Simulation summary

| formula | symmetry | method | remark | result | experiment |
|---|---|---|---|---|---|
| plutonium molybdenum nitride PuMoN$_3$ | No. 11 | HSE06 hybrid DFT | - | calculated least direct gap 0.92 eV | - |
| manganese gold telluride MnAuTe$_2$ | No. 11 | r²SCAN+rVV10 | - | calculated band gap 0.00 eV | - |
| Al$_2$CuISe$_3$ | No. 8 | r²SCAN+rVV10 shifted to the HSE06 gap | - | calculated onset above band gap 0.45 eV; onset of direct absorption at 10 per μm 3.85 eV; direct absorption at 589 nm 0.00 per μm; efficiency of an ideal solar cell 0.5 μm thick by direct absorption 7.9 % | - |
| At$_3$Br$_3$Zr$_2$ | No. 189 | r²SCAN+rVV10 | - | energy above hull 15 meV/atom; density 5.86 g/cm³; formation energy with spin-orbit coupling -1.124 eV/atom | - |
| Sr3P2S8 | R-3c | r²SCAN+rVV10 | - | electron density of states mass 4.3 m_e; effective density of conduction states at 300 K 2.3e+20 per cm³; distance to the next conduction band 0.00 eV; hole mass 3.8 m_e; hole density of states mass 9.5 m_e; effective density of valence states at 300 K 7.3e+20 per cm³ | - |
| intermetallic YCu$_2$Al$_4$ | No. 62 | r2SCAN meta-GGA | - | nearest neighbours (Cu–Al) 2.45 Å; nearest neighbours (Y–Al) 2.97 Å | - |
| Fe$_2$O$_{14}$P$_4$Sr | No. 2 | r²SCAN+U | - | Curie temperature 33 K; mean field temperature 48 K; Curie Weiss temperature -58 K; magnon bandwidth 5.5 meV | - |
| ytterbium palladium germanide Yb$_2$PdGe$_6$ | No. 64 | r2SCAN meta-GGA | - | colour CIELAB (L*) 77; colour CIELAB (a*) 0.00; colour CIELAB (b*) -2; colour CIELAB (C*) 2 | - |
| C$_6$H$_{16}$Cl$_4$N$_2$Pb | No. 14 | r²SCAN shifted to the HSE06 gap + spin-orbit coupling | - | onset of direct absorption at 1 per μm 3.07 eV; calculated onset above band gap 0.00 eV; onset of direct absorption at 10 per μm 4.10 eV; direct absorption at 589 nm 0.00 per μm; efficiency of an ideal solar cell 0.5 μm thick by direct absorption 3.1 % | - |
| strontium zinc antimonide Sr$_3$Zn$_2$Sb$_4$ | No. 12 | r²SCAN+rVV10 | - | states at Fermi level with spin-orbit coupling 0.10 per eV per atom | - |
| intermetallic LaCuAgIn | No. 216 | r2SCAN meta-GGA | - | electrons per atom (filled shells, Ag 4d) 9.7; band centre from the Fermi level (filled shells, Ag 4d) -5.05 eV; electrons per atom (filled shells, In 5s) 1.2; band centre from the Fermi level (filled shells, In 5s) -5.50 eV; electrons per atom (filled shells, In 5p) 2.4; band centre from the Fermi level (filled shells, In 5p) -2.00 eV | - |
| erbium nickel silicide Er$_3$Ni$_6$Si$_2$ | No. 229 | r2SCAN meta-GGA | metallic, and in good metals electrons carry most of the heat | bulk over shear modulus 1.72; longitudinal sound speed 5.07 km/s; transverse sound speed 2.90 km/s; mean sound speed 3.22 km/s; Debye temperature 391 K; minimum lattice thermal conductivity 1.0 W/(m K) | - |
| lanthanum copper germanide LaCuGe | No. 194 | r2SCAN meta-GGA | metallic, and in good metals electrons carry most of the heat | bulk over shear modulus 1.71; longitudinal sound speed 4.63 km/s; transverse sound speed 2.65 km/s; mean sound speed 2.95 km/s; Debye temperature 313 K; minimum lattice thermal conductivity 0.70 W/(m K) | LaCuGe (alloy, P6/mmm): Debye temperature = 231 K (calorimetric, heat capacity below 10 K) |
| Sc2GeTe4 | C2/m | r²SCAN+rVV10 | - | electron mass (at 3° from a) 0.23 m_e; electron mass (along b) 0.43 m_e; electron mass (at 3° from the normal to the ab plane) 0.54 m_e | - |
| BiPdIn2S6 | P21/m | r²SCAN+rVV10 | - | states at the Fermi level 0.090 per eV per atom | - |
| scheelite-type AsNdO$_4$ | - | r²SCAN shifted to the HSE06 gap | - | refractive index at long wavelengths 1.87; electronic permittivity 3.50; refractive index at 589 nm 1.90; birefringence at long wavelengths 0.020; birefringence at 589 nm 0.021; Abbe number 54 | - |
| Ca2SnGe2 | P4/mbm | r2SCAN meta-GGA | - | volume 24.5 Å³ per atom | - |
| SrTcF6 | R-3m | r2SCAN meta-GGA | - | effective density of valence states at 300 K 1.4e+21 per cm³; distance to the next valence band of its spin 0.00 eV; distance to the valence top of the other spin 2.20 eV | - |
| intermetallic Ti$_2$InAl | No. 123 | r2SCAN meta-GGA | - | shear modulus 71.1 GPa; Young's modulus 175 GPa; Poisson ratio 0.23; density 5.64 g/cm³; hydrostatic bulk modulus 108 GPa; universal anisotropy index 0.41 | - |
| Zr6C2O3N | C2/m | r2SCAN meta-GGA | - | elastic constant (C46) 30.5 GPa | - |
| K$_3$LaO$_7$Si$_2$ | No. 194 | HSE06 hybrid DFT | - | calculated least direct gap 5.05 eV; calculated band gap with spin-orbit coupling 5.05 eV | - |
| strontium cerium tantalum oxide Sr$_2$CeTaO$_6$ | No. 14 | r²SCAN+U shifted to the HSE06 gap | - | onset of direct absorption at 1 per μm 4.45 eV; calculated onset above band gap 1.68 eV; onset of direct absorption at 10 per μm 6.41 eV; direct absorption at 589 nm 0.00 per μm; efficiency of an ideal solar cell 0.5 μm thick by direct absorption 2.2 % | - |
| praseodymium nickel zirconium oxide Pr$_2$NiZrO$_6$ | No. 14 | r²SCAN+U | 4f moments left out | log moment slope with log volume 0.00; hydrostatic bulk modulus 165 GPa | - |
| BLa$_3$N$_2$O$_3$ | No. 62 | r2SCAN meta-GGA | - | shear modulus 56.8 GPa; Young's modulus 149 GPa; Poisson ratio 0.31; density 6.43 g/cm³; hydrostatic bulk modulus 133 GPa; universal anisotropy index 0.23 | - |
| SrAg2ZnAl | Imm2 | r2SCAN meta-GGA | - | interband ε2 (3 eV) 4.3; interband ε2 (5 eV) 4.3 | - |
| intermetallic Ca$_3$Ag$_2$Ga | No. 123 | r2SCAN meta-GGA | - | nearest neighbours (Ca–Ga) 3.17 Å; nearest neighbours (Ca–Ag) 3.19 Å | - |
| intermetallic PdAl$_6$ | No. 63 | r2SCAN meta-GGA | - | volume 16.1 Å³ per atom | - |
| intermetallic Zr$_5$Zn | No. 12 | r2SCAN meta-GGA | - | shear modulus 34.8 GPa; Young's modulus 93.1 GPa; Poisson ratio 0.34; density 6.73 g/cm³; hydrostatic bulk modulus 94.0 GPa; universal anisotropy index 1.4 | - |
| intermetallic MgRh$_5$Al$_4$ | No. 123 | r2SCAN meta-GGA | - | volume 13.5 Å³ per atom | - |
| AcAgO2 | P63/mmc | r2SCAN meta-GGA | - | bulk over shear modulus 4.42; longitudinal sound speed 4.05 km/s; transverse sound speed 1.69 km/s; mean sound speed 1.91 km/s; Debye temperature 205 K; minimum lattice thermal conductivity 0.54 W/(m K) | - |
| rubidium lithium copper selenide RbLi2CuSe2 | I4/mmm, #139 | r²SCAN+rVV10 shifted to the HSE06 gap | - | onset of direct absorption at 1 per μm 4.00 eV; calculated onset above band gap 0.73 eV; onset of direct absorption at 10 per μm 4.19 eV; direct absorption at 589 nm 0.00 per μm; efficiency of an ideal solar cell 0.5 μm thick by direct absorption 0.1 % | - |
| intermetallic La$_5$IrSn$_2$ | No. 55 | r2SCAN meta-GGA | - | interband ε2 (3 eV) 11; interband ε2 (5 eV) 9.3 | - |